First-principles data

CaAl₂ZrO₆ (#155) was studied in PBEsol, where its hole effective mass (harmonic mean over directions) equals 0.976 mₑ. VW₂MoSi₈ (#65) was studied in PBEsol (remark: doubtful: the average over energy may be far from the value at the Fermi level itself, and can even change the other way), where its N(E) within ~0.4 eV of EF equals 0.252 states/eV per atom. Within SevenNet-l3i5 (machine-learned potential), HfWN2 (P-3m1) is found to have a bulk modulus of 324 GPa. AgCu (P3m1) was studied in EAM (force field), where its cell volume per atom equals 15 Å3/atom. Within PET-MAD-S 1.6 (machine-learned potential), RuCS (#31) (-2.4% biaxial strain in the (100) plane) is found to have a cell volume per atom of 11 Å3/atom. Within PBEsol, BaSrZr₂O₆ (#38) (remark: doubtful) is found to have a hole effective mass (harmonic mean over directions) of 1.301 mₑ. KNaI₂ (#166) (-3% biaxial strain in the (0001) plane) was studied in PBEsol, where its cell volume per atom equals 36 Å3/atom. B2 IrAl (#221) was studied in PBEsol (remark: doubtful), where its N(E) within ~0.2 eV of EF equals 0.238 states/eV per atom. Na₂PtO₃ (#70) (-2% biaxial strain in the (001) plane) was studied in PET-MAD-S 1.6 (machine-learned potential), where its cell volume per atom equals 11 Å3/atom. Experiment gives unstrained Na2PtO3 (Fddd) a volume of 11.17 Å³/atom (diffraction). Within PBE, a sheet of ZrSSe (+0.5% biaxial strain in its plane) is found to have a hole effective mass (harmonic mean over directions) of 0.201 mₑ. TiN (-1.5% biaxial strain in the (001) plane) was studied in PBE, where its cell volume per atom equals 9 Å3/atom. In the lab, unstrained TiN (Fm-3m) shows a volume of 9.51 Å³/atom (diffraction). Within MACE-MPA-0 (machine-learned potential), LiCa₂InO₄ (#123) is found to have a lowest Γ-point phonon frequency excluding acoustic modes (imaginary reported as negative) of -187.2 cm^-1. Pt was studied in PBE, where its cell volume per atom equals 16 Å3/atom. When Pt (Fm-3m) is measured, the volume is 15.09 Å³/atom (diffraction). Within PBE, vacancy-ordered double perovskite Cs₂TiCl₆ (at 4 GPa) (remark: doubtful) is found to have a hole effective mass (harmonic mean over directions) of 1.571 mₑ. SrSbSe2F (P4/nmm) (+2.4% biaxial strain in the (001) plane) was studied in PBE+D3(BJ), where its lattice strain Δd/d0 of the (001) planes equals -2.208 %. SiO₂ (#33) (+1.2% uniaxial strain along [001]) was studied in Tersoff (force field), where its cell volume per atom equals 16 Å3/atom. In the lab, unstrained SiO2 (P3221) shows a volume of 12.56 Å³/atom (298 K, diffraction). Cd₇S₆Se (#160) was studied in PET-OMAD-S (machine-learned potential), where its formation energy per atom equals -0.6 eV per atom. MnFeNi₆ (#123) (+1% biaxial strain in the (100) plane) was studied in PBE (remark: doubtful), where its lattice strain Δd/d0 of the (100) planes equals -1.126 %. Within PBE, SnZrN₂ (#46) is found to have a calculated minimum direct band gap of 1.496 eV. Within PBE, TiMoN (I-4m2) (+1.6% biaxial strain in the (001) plane) is found to have a N(E) within ~0.2 eV of EF of 0.607 states/eV per atom, an E(ε) − E(0) of 7.792 meV atom⁻¹ and a mean in-plane stress σ∥ (positive = tensile) of 6.221 GPa. Within PBEsol, a freestanding sheet of W₃S₅Se (remark: doubtful) is found to have a valence band maximum below the vacuum level of 5.5 eV. ZrSiO₄ (#216) was studied in MACE-MPA-0+D3(BJ) (machine-learned potential), where its cell volume per atom equals 24 Å3/atom. In the lab, ZrSiO4 (I41/amd) shows a volume of 10.94 Å³/atom (diffraction). W₂MoGe₃Si₃ (#8) was studied in SevenNet-l3i5 (machine-learned potential), where its cell volume per atom equals 15 Å3/atom. MgRuO3 (Pnma) was studied in r²SCAN+rVV10 (remark: doubtful: it includes the strain energy of another functional's geometry), where its ΔE relative to R-3 equals 4.23 meV atom⁻¹.